Cu2ZnSiS2Se2 in No. 42, P = 12 GPa / r²SCAN / V/N: 17.3 Å3/atom
CuGaSiSe4 in Ama2 / PET-OMat-S (machine-learned potential) / ΔE_f: -0.41 eV/atom
Au7Al in Fm-3m / r2SCAN+SOC / average DOS within approximately ±0.2 eV of the Fermi level: 0.292 states/eV per atom
nickel gallium arsenide (Ni5GaAs) in No. 123, with the lattice vectors of Ni5MgAs / r²SCAN / average nearest-neighbor distance ⟨d_NN⟩: 2.405 Å / average Ga-site bond length (12 nearest neighbors): 2.544 Å
Ta-Ru compound Ta7Ru in No. 139 / HSE12 / calculated energy band gap: 0.00 eV
BiSbSe4 in P-1 / TASK / calculated direct gap E_g,dir: 1.423 eV
InGaAlAs3 in P3m1 / PBEsol / arithmetic mean of the Voigt and Reuss shear moduli: 34.37 GPa / modulus of elasticity (Hill average): 87.52 GPa / stiffness matrix element C11: 115.8 GPa / stiffness matrix element C12: 41.52 GPa / stiffness matrix element C13: 34.26 GPa / stiffness matrix element C33: 127.3 GPa
MgHF in Ima2 / LDA (remark: doubtful: it includes the strain energy of another functional's geometry) / ΔE vs. Pmn21 order: 0.477 meV atom⁻¹
nickel antimonide (Ni3Sb4) in No. 12 / PBEsol+DMFT / largest paramagnetic-state d-shell local moment at long times: 0.058 μ_B / instantaneous d-shell moment (maximum over sites): 0.965 μ_B / quasiparticle mass enhancement 1/Z: 1.183
InGaAl4As4P2 in No. 8, with the lattice vectors of InGaAl4Sb4P2 / PBEsol (remark: doubtful: the gap is so narrow that the bands may be inverted) / orientationally averaged effective hole mass (harmonic average): 0.072 m_0
Ir-In compound IrIn2 in No. 225 / MACE-MPA-0 (machine-learned potential) / arithmetic mean of the Voigt and Reuss shear moduli: 21.17 GPa / modulus of elasticity (Hill average): 59.11 GPa / stiffness matrix element C11: 123.6 GPa / stiffness matrix element C12: 80.27 GPa / stiffness matrix element C44: 20.84 GPa / ν_H: 0.396
Pb2SnS3 in Amm2, -1.5% uniaxial strain along [001], other dimensions held / r2SCAN+rVV10 / calculated direct gap E_g,dir: 0.957 eV
scandium hafnium niobium oxide (ScHf2NbO8) in No. 119, with the lattice vectors of AlHf2NbO8 / HSE06 / average nearest-neighbor distance ⟨d_NN⟩: 1.880 Å / average Sc-site bond length (4 nearest neighbors): 1.900 Å
Ti-Nb-Cu compound Ti2NbCu6 in No. 191 / r²SCAN / V/N: 13.2 Å3/atom
sodium chromium disulfide in No. 164 / r²SCAN / V/N: 18.0 Å3/atom [experimental value: NaCrS2 (R-3m): volume = 17.77 Å³/atom (300 K, diffraction)]
Ge3TeS3Se2 in No. 156 / r2SCAN+D3(BJ) / V/N: 21.9 Å3/atom